Computed values

Crystal & Space group & Case & Theory & Remark & Result & lab value \\
\hline
MnSi$_6$ & Cmcm & in the MnAl$_6$ lattice & DFT-r2SCAN & - & average nearest-neighbor distance 2.538 Å; mean bond length between the Si site and its 11 nearest neighbours 2.753 Å & - \\
InBiS$_2$ & C2/m & - & DFT-HSE06 & - & density of electronic states g(E) within roughly 0.2 eV on either side of the Fermi level 0.119 states/eV per atom & - \\
C$_{22}$H$_{14}$N$_2$ & P2$_1$/c & pressure: 2 GPa & rVV10 & - & V/N 8.3 Å³/atom & C22H14N2 (P21/c) at ambient pressure: volume = 9.59 Å³/atom (293 K, diffraction) \\
ZrNbC2 & P-3m1 & - & DFT-r2SCAN & - & C33 512.4 GPa; C44 213.4 GPa; Voigt-Reuss-Hill Poisson ratio ν$_{VRH}$ 0.203; v$_L$ (polycrystal) 8.654 km/s; S-wave velocity of the polycrystalline material 5.283 km/s; Debye temperature Θ$_D$ from the average sound velocity 756.3 K & - \\
Ta$_6$FeP$_2$ & P$\bar{6}$2m & sheared by +3.38% between the [1$\bar{1}$00] and [11$\bar{2}$0] axes & PBEsol+DMFT & - & largest lasting magnetic moment of any d shell in the paramagnetic regime 0.192 μ_B; largest instantaneous d-electron local moment 1.732 μ_B; m*/m$_{band}$ 1.062 & - \\
SrMg$_5$P$_4$ & P$\bar{3}$m1 & - & TPSS & - & computed band gap 1.30 eV & - \\
Ba$_2$PtCu & R3m & - & DFT-PBEsol & - & C13 6.31 GPa; C33 21.11 GPa; C44 2.51 GPa; Voigt-Reuss-Hill Poisson ratio ν$_{VRH}$ 0.334 & - \\
lithium ozonide (LiO$_3$) & Imm2 & - & PET-MAD-S 1.6 (machine-learned potential) & - & V/N 9.4 Å³/atom & volume = 9.78 Å³/atom (diffraction) \\
Cu$_2$Bi$_2$TiO$_4$SeS & Cmcm & - & DFT-r2SCAN & doubtful: the gap is so narrow that the bands may be inverted & directional harmonic mean hole mass ⟨1/m$_h$*⟩⁻¹ 0.933 mₑ & - \\
Fr$_2$NiF$_6$ & Fm$\bar{3}$m & (001)-plane biaxial strain: +1.5% & DFT-r2SCAN & - & directional harmonic mean hole mass ⟨1/m$_h$*⟩⁻¹ 3.025 mₑ & - \\
HfFeAuSi2 & I-4m2 & - & DFT-PBEsol & - & V/N 14.7 Å³/atom & - \\
ScGaB2O6 & R-3 & on the lattice of LuScB2O6 & DFT-r2SCAN & - & m$_e$* 1.91 mₑ & - \\